At the revPBE level, cubic Laves phase SrPd2 (Fd-3m) shows an atomic volume of 21.4 Å3/atom. In the lab, it shows a volume of 19.77 Å³/atom (diffraction). According to HSEsol, zinc-blende aluminum monophosphide (F-43m) (-3% uniaxial strain along [110]) has a computed direct band gap of 3.970 eV. Measurements on unstrained AlP (F-43m) find a smallest direct gap of 3.62 eV.